Ti8VReOs2B12 [P2/m] by DFT (PBEsol) → V/N 10 A^3/atom
Li2SrHfO4 [I-42m] by r2SCAN meta-GGA → V/N 13 A^3/atom
NbP [P-6m2] by r2SCAN meta-GGA → V/N 16 A^3/atom
K3Mo4O12 [Im-3m] by r2SCAN meta-GGA → V/N 12 A^3/atom
Zr6Re6AlSi5 [P-62m] by r2SCAN meta-GGA → V/N 16 A^3/atom
TiO2(B) by r2SCAN meta-GGA → V/N 12 A^3/atom [lab value: TiO2 (P42/mnm): volume 10.41 Å³/atom (diffraction)]
Ta2SiC [P6_3/mmc] by r2SCAN meta-GGA → V/N 14 A^3/atom
PdHf3O8 [P1] by r2SCAN meta-GGA → V/N 11 A^3/atom
Ti6Sn2O [P-3m1] by r2SCAN meta-GGA → V/N 16 A^3/atom
BaEuFe2O5 [P4/mmm] by r2SCAN meta-GGA → V/N 13 A^3/atom
Ta3CoB5 [R32] by r2SCAN meta-GGA → V/N 10 A^3/atom
Y5C2Te3 [P-6m2] by r²SCAN+rVV10 → V/N 24 A^3/atom
Al5WO9 [P-3] by r2SCAN meta-GGA → V/N 9 A^3/atom
K4InBr4Cl [I4/m] by r²SCAN+rVV10 → V/N 34 A^3/atom
In4BrF3 [P1] by r²SCAN+rVV10 → V/N 23 A^3/atom
SrCo2O4 [Pnma] by DFT (PBEsol) → V/N 10 A^3/atom
Li4Re2O9 [P-3c1] by r2SCAN meta-GGA → V/N 10 A^3/atom
TaNb6W3 [P2_1/m] by r2SCAN meta-GGA → V/N 17 A^3/atom
full-Heusler Pd2HfIn by r2SCAN meta-GGA → V/N 18 A^3/atom
Li3Ga2BTe2S4 [I-42d] by r2SCAN meta-GGA → V/N 21 A^3/atom
Mn3Fe3Co2Ni4 [P4/mmm] by r2SCAN meta-GGA → V/N 12 A^3/atom
Ti4V5Mo3B8C4 [Amm2] by r2SCAN meta-GGA → V/N 10 A^3/atom
Ti19Si8 [Cmmm] by r2SCAN meta-GGA → V/N 16 A^3/atom
Ti2ReCo2Be [P4/mmm] by DFT (PBEsol) → V/N 12 A^3/atom